| crystal | space group | case | theory | remark | result | experiment |
|---|---|---|---|---|---|---|
| HgZnTe2 | R3m | - | PET-OMat-S+D3(BJ) (machine-learned potential) | - | Voigt–Reuss–Hill shear modulus 16.05 GPa; Hill-averaged Young's modulus 42.77 GPa; c11 66.74 GPa; c12 30.91 GPa; c13 27.75 GPa; c33 77.12 GPa | - |
| PdNiGeSi | Pmn21 | +4.5% biaxial strain parallel to (001) | PBE | - | maximum distance from Pd to its first-shell neighbors 3.107 Å; out-of-plane strain normal to (001) -4.855 % | - |
| Co2PdNi2 | R-3m | +2% biaxial strain in the (0001) plane | SevenNet-l3i5 (machine-learned potential) | - | volume 12 A^3/atom | - |
| CoFe | R-3m | - | PBEsol | doubtful | near-Fermi-level density of states (DOS, window half-width ≈ 0.2 eV) 1.266 states/eV per atom; spin polarization near the Fermi level -33.68 % | - |
| TiMo2 | Fmmm | +2% uniaxial deformation along [010], cell otherwise fixed | EAM (force field) | - | total energy per atom referenced to zero strain 6.337 meV atom⁻¹; σ (uniaxial, tension positive) 6.153 GPa | - |
| Nb3VWC5 | R3m | - | PET-OMat-S (machine-learned potential) | - | c44 190.4 GPa; ν_VRH 0.267; polycrystalline P-wave velocity 7.620 km s⁻¹; transverse elastic wave velocity in the polycrystal 4.296 km s⁻¹; Debye temperature (elastic) 644.2 K | - |
| CrAl3 | Pm-3m | - | PBE | - | density 3.717 g/cm3; nearest-neighbor distance averaged over all atoms 2.759 Å; unit cell dimension a 3.902 Å; average of the 12 shortest interatomic distances from the Al site 2.759 Å | - |
| Sc5AlN6 | C2/m | - | MACE-MPA-0 (machine-learned potential) | - | lowest zone-center optical phonon frequency (negative if imaginary) 150.8 cm⁻¹ | - |
| ZrGeSi4N8 | Pm | -3.6% biaxial strain parallel to (001) | MACE-MPA-0 (machine-learned potential) | - | total energy per atom referenced to zero strain 31.04 meV atom⁻¹; mean in-plane stress (negative in compression) -12.12 GPa | - |
| CsHg4As3 | P4/mmm | - | PBE | without LO-TO splitting | maximum zone-center phonon frequency (no LO-TO splitting) 119 cm⁻¹ | - |
| TaNbN2 | Pmmn | - | PBE | - | formation enthalpy -0.9 eV per atom | - |
| vanadium ditelluride | - | two-dimensional crystal | WC | - | WF 4.6 eV | - |
| HfZrSe2Te2 | - | two-dimensional crystal | PBE | doubtful | near-Fermi-level density of states (DOS, window half-width ≈ 0.2 eV) 0.171 states/eV per atom | - |
| AlGa5P6 | Cm | -1% biaxial strain parallel to (100) | PET-OMAD-S (machine-learned potential) | - | total energy per atom referenced to zero strain 2.229 meV atom⁻¹; mean in-plane stress (negative in compression) -1.805 GPa | - |
| α-aluminum | - | -2% strain applied along the [111] axis | PBEsol | - | unit cell dimension a 4.004 Å; density 2.792 g/cm3; nearest-neighbor distance averaged over all atoms 2.807 Å; minimum distance from Al to its nearest neighbors 2.807 Å; maximum distance from Al to its first-shell neighbors 2.856 Å; ⟨ε⊥⟩ 0.606 % | unstrained Al (cubic, Fm-3m): a = 4.049 Å; unstrained Al (fcc, Fm-3m): density = 2.7 g/cm³ |
| antiperovskite Co3InN | - | +1% strain applied along the [111] axis | PBE | - | unit cell dimension a 3.858 Å; density 8.838 g/cm3; nearest-neighbor distance averaged over all atoms 2.086 Å; minimum distance from N to its nearest neighbors 1.929 Å; maximum distance from N to its first-shell neighbors 1.929 Å; ⟨ε⊥⟩ -0.296 % | unstrained Co3InN (Pm-3m): a = 3.854 Å (powder diffraction) |
| calcium disilicide | Fm-3m | - | PET-MAD-S 1.6 (machine-learned potential) | - | volume 24 A^3/atom | CaSi2 (P-3m1): volume = 22.25 Å³/atom (diffraction) |
| PtNiTe2 | R3m | +1% biaxial strain parallel to (0001) | r2SCAN+rVV10 | - | calculated energy gap 0.0 eV | - |
| Ga2AlAs3 | Imm2 | - | PBE0@PBE | - | calculated direct band gap 2.329 eV | - |
| Ti2NF2I | Pmmm | - | SevenNet-0 (machine-learned potential) | without LO-TO splitting | maximum zone-center phonon frequency (no LO-TO splitting) 529 cm⁻¹ | - |
| SnGeBi2Te5 | R3m | under +1.5% shear between [1-100] and [0001] | optB88-vdW | - | total energy per atom referenced to zero strain 0.205 meV atom⁻¹; shear stress τ 0.111 GPa | - |
| Rb4PCl | P-6m2 | - | PBE | - | formation enthalpy -0.7 eV per atom | - |
| Re2Se3Te | P3m1 | - | PBE | - | electronic density of states at the Fermi level N(EF) 0.816 states/eV per atom; spin polarization near the Fermi level 23.71 %; maximum site-projected spin moment 0.245 Bohr magnetons | - |
| Na3NbO8 | I-42m | - | SevenNet-0 (machine-learned potential) | - | formation enthalpy -1.3 eV per atom | - |